First-principles data

Experimentally, InGaO3 (P63/mmc) has a volume of 11.42 Å³/atom (diffraction). With DFT-LDA, we obtain for rhombohedral InGaO3 in R32, No. 155 a volume per atom of 11.0 Å³/atom.